DFT results

cubic Ca1 F6 Rb2 Zn1 (Fm-3m) | r2SCANh | calculated widest gap near the Fermi level: 7.474 eV | calculated gap between filled and empty levels: 7.474 eV
monoclinic Ge2 S1 Sn1 Te2 (Pm), As_S center (next to 4 Ge and 2 Sn), substituted fraction x = 1/4 | HSE (remark: doubtful: the cells may differ in a second way, such as a distortion that only some of them made, so their differences needn't come from the stated change) | calculated widest gap near the Fermi level: 0.462 eV
monoclinic silica (C2/c), Br_O center (site 1 of 3), dopant: Br, 2.78% | HISS | calculated widest gap near the Fermi level: 3.479 eV | calculated gap between filled and empty levels: 3.456 eV | net spin moment of the cell: 1 μB | largest spin moment on one atom: 0.140 μB; vs experiment: undoped SiO2 (quartz, P3121): band gap = 9.0 eV (approximate)
BaI2O6 (C2/c), S substituting for O (site 3 of 3), 1 in 24 | r²SCAN | calculated widest gap near the Fermi level: 3.047 eV | calculated gap between filled and empty levels: 3.047 eV
tetragonal Ba1 In2 O4 (I41/amd), P_O center, substituted fraction x = 1/16 | HSE (remark: doubtful) | calculated widest gap near the Fermi level: 0.973 eV; vs experiment: undoped Ba1 In2 O4 (monoclinic, P21/c): band gap = 2.8 eV (powder, diffuse reflectance)
Lu2MnSe4 (Fd-3m) | BEEF-vdW | calculated widest gap near the Fermi level: 0.701 eV | calculated gap between filled and empty levels: 0.701 eV
tetragonal Al1 K1 O4 Si1 (I-4), Va_Al⁰ center, 28-site supercell | SOGGA11-X | calculated widest gap near the Fermi level: 3.817 eV | calculated gap between filled and empty levels: 1.883 eV | net spin moment of the cell: 3 μB | largest spin moment on one atom: 0.562 μB
Mg3Cd3S4Te2 (Cm) | MS-B86bl | calculated widest gap near the Fermi level: 1.216 eV | calculated gap between filled and empty levels: 1.216 eV
monoclinic Br3 Gd5 O10 Se2 (C2/m), In_Se center, substituted fraction x = 1/4 | GGA-PBEsol (remark: doubtful: the run may have ended in a false, metastable or unconverged electronic or spin state) | calculated widest gap near the Fermi level: 2.017 eV | calculated gap between filled and empty levels: 0.435 eV
tetragonal Ge1 O8 Zr3 (I-42m), Ge_Zr⁰ center (4-fold site), 24-site supercell | r2SCAN-L | calculated widest gap near the Fermi level: 3.942 eV | calculated gap between filled and empty levels: 3.942 eV
y-yttrium pyrosilicate, Sn_Y center, substituted fraction x = 1/8 | HSE | calculated widest gap near the Fermi level: 2.742 eV | calculated gap between filled and empty levels: 1.330 eV | net spin moment of the cell: 1 μB | largest spin moment on one atom: 0.223 μB
monoclinic Cd3 Pb4 Se8 Sn1 (Pm) | DD-r2SCANH | calculated widest gap near the Fermi level: 0.745 eV | calculated gap between filled and empty levels: 0.745 eV
chalcopyrite-type zinc silicon phosphide, Sn_Si center, substituted fraction x = 1/8 | r²SCAN | calculated widest gap near the Fermi level: 1.559 eV | calculated gap between filled and empty levels: 1.559 eV; vs experiment: undoped ZnSiP2 (chalcopyrite, I-42d): band gap = 2.1 eV
InSiTe3 (P-31m) | DD-PBE0 | calculated widest gap near the Fermi level: 0.862 eV | calculated gap between filled and empty levels: 0.862 eV
trigonal ordered Ga0.75Al0.25BN2 (P3m1), Si_B center (site 2 of 4), dopant: Si, 8.33% | r²SCAN | calculated widest gap near the Fermi level: 3.188 eV | calculated gap between filled and empty levels: 0.000 eV
cubic F6 Fr2 Na1 Tl1 (Fm-3m), O_F center, dopant: O, 16.7% | r2SCAN0 | calculated widest gap near the Fermi level: 3.219 eV | calculated gap between filled and empty levels: 0.000 eV | net spin moment of the cell: 1 μB | largest spin moment on one atom: 0.856 μB
hexagonal O1 Sb2 Sr2 Zn2 (P63/mmc) | DFT-LDA | calculated widest gap near the Fermi level: 0.672 eV | calculated gap between filled and empty levels: 0.672 eV
monoclinic molybdenum tetrabromide (C2/m), Va_Br⁰ center (site 2 of 3), 30-site supercell | HISS | calculated widest gap near the Fermi level: 0.500 eV | calculated gap between filled and empty levels: 0.500 eV | net spin moment of the cell: 7 μB | largest spin moment on one atom: 1.248 μB
triclinic C6 Cu1 Fe1 K2 N6 (P-1), Va_K⁰ center, 32-site supercell | DD-RSH-CAM (remark: doubtful) | calculated widest gap near the Fermi level: 3.928 eV
monoclinic Pb3 S5 Zn2 (Cm) | r²SCAN | calculated widest gap near the Fermi level: 1.306 eV | calculated gap between filled and empty levels: 1.306 eV
Ag2Al2S3Te (C2), Se substituting for S (site 2 of 2), 16.7% Se | mTASK | calculated widest gap near the Fermi level: 3.159 eV | calculated gap between filled and empty levels: 3.159 eV
In3GaAl2As6 (Cm), neutral Al-on-In antisite (site 1 of 3), 36-atom cell | r²SCAN | calculated widest gap near the Fermi level: 0.927 eV | calculated gap between filled and empty levels: 0.927 eV
orthorhombic Ba1 Hf1 O6 Ti2 (Pmn21) | r2SCAN50 (remark: doubtful) | calculated widest gap near the Fermi level: 6.691 eV
K2BaThS4 (P2/m), Cl substituting for S (next to 2 Ba, 3 K and 1 Th), 1 in 16 | r²SCAN (remark: doubtful: the moment doesn't fit the electron count, so bands are partly filled on this k-mesh) | calculated widest gap near the Fermi level: 2.742 eV | calculated gap between filled and empty levels: 0.000 eV
tetragonal barium chromate (I41/amd), Cs_Ba center, substituted fraction x = 1/6 | HSE (remark: doubtful) | calculated widest gap near the Fermi level: 3.270 eV | net spin moment of the cell: 1 μB | largest spin moment on one atom: 0.200 μB; vs experiment: undoped BaCrO4 (Pnma): band gap = 2.6 eV
LaPtSbO6 (P312), neutral Sb interstitial, 54-atom cell | OFR2 | calculated widest gap near the Fermi level: 1.221 eV | calculated gap between filled and empty levels: 0.433 eV
B1 potassium bromide, Na_K center, substituted fraction x = 1/16 | HSE | calculated widest gap near the Fermi level: 5.488 eV | calculated gap between filled and empty levels: 5.488 eV; vs experiment: undoped KBr (rock salt, Fm-3m): band gap = 7.4 eV (mostly low-temperature values)
orthorhombic Ag2 Fe1 S4 Sn1 (Fmm2) | PBE0 | calculated widest gap near the Fermi level: 2.098 eV | calculated gap between filled and empty levels: 2.098 eV | largest spin moment on one atom: 3.427 μB
rhombohedral ordered In0.25Ga0.375Al0.375N (R3m) | HSE | calculated widest gap near the Fermi level: 2.779 eV | calculated gap between filled and empty levels: 2.779 eV
LiMnO2 (Fddd), Ag substituting for Li, 1 in 8 | GW (G0W0 from r2SCAN) | calculated widest gap near the Fermi level: 2.068 eV | calculated gap between filled and empty levels: 2.068 eV
SrPd2S4 (P21/m) | r²SCAN | calculated widest gap near the Fermi level: 1.029 eV | calculated gap between filled and empty levels: 1.029 eV
thoreaulite (Ta2SnO6), Ga_Sn center, substituted fraction x = 1/4 | DD-r2SCANH | calculated widest gap near the Fermi level: 2.354 eV | calculated gap between filled and empty levels: 2.354 eV | net spin moment of the cell: 1 μB | largest spin moment on one atom: 0.417 μB